Calculated properties

1. cubic perovskite rubidium cadmium fluoride: PBE me* 0.43 m_0
2. InGaO3 (Cm), +2% uniaxial strain along [001]: MACE-MPA-0 (machine-learned potential) volume per atom 12.5 Å³/atom; vs expt.: unstrained InGaO3 (P63/mmc): volume 11.42 Å³/atom (diffraction)
3. NbMnN (I41md), +2% biaxial strain in the (001) plane, other dimensions held: PBEsol theoretical bandgap 0.00 eV
4. hafnium trisulfide, freestanding sheet: PBEsol mean distance to the closest neighbouring atom 2.327 Å, vertical height h between the lowest and highest atoms 5.821 Å, unit-cell parameter a 3.562 Å, cell parameter along the b axis 5.034 Å, average nearest-neighbor distance at the 4-coordinate S site 2.570 Å
5. ordered Mg0.5Cd0.25Zn0.25O (P3m1), P3m1 order with 30% unlike pairs: PBE volume per atom 13.3 Å³/atom
6. Ca2SO (P4/mmm): SevenNet-0 (machine-learned potential) (remark: without LO-TO splitting) maximum zone-center phonon frequency (no LO-TO splitting) 325 cm^-1
7. HfTi2N3 (C2/m), +3% biaxial strain in the (001) plane: PBEsol (remark: doubtful) strain energy 29.38 meV/atom
8. Mg3ZnO4 (Cmmm): SevenNet-l3i5 (machine-learned potential) volume per atom 9.8 Å³/atom
9. ScInGa2O6 (R3), +0.75% biaxial strain in the (0001) plane: PBEsol (remark: doubtful) harmonic average of the effective mass of holes over crystal directions 2.815 m_0
10. spinel Y2CaS4: PBE (remark: doubtful) harmonic average of the effective mass of holes over crystal directions 0.898 m_0
11. MoHfS4 (P-6m2): LDA (remark: without LO-TO splitting) maximum zone-center phonon frequency (no LO-TO splitting) 434 cm^-1
12. PbSi3C2Ge2 (Amm2): SCAN density of states within about 0.2 eV of the Fermi energy 0.226 states/eV per atom
13. VSnSe4, sheet, +1.6% biaxial strain in its plane: PBEsol (remark: doubtful) DOS spin polarization near EF 48.86 %, largest local spin magnetic moment μ_spin 0.844 Bohr magnetons
14. ordered NiGe0.5Si0.5 (Pmn21), +3% biaxial strain in the (001) plane: PET-MAD-S 1.6 (machine-learned potential) strain energy 13.49 meV/atom, ⟨σ∥⟩ (tension positive) 5.407 GPa
15. ordered SnS1.5Se0.5, freestanding sheet, +1.5% uniaxial strain along a shortest lattice vector: PBEsol E_vac − E_CBM 5.33 eV
16. TaTiSe4 (P-6m2): PBE+D3(BJ) crystal density 7.303 g/cc, mean distance to the closest neighbouring atom 2.575 Å, unit-cell parameter a 3.435 Å, c 12.12 Å, average nearest-neighbor distance at the 6-coordinate Ti site 2.554 Å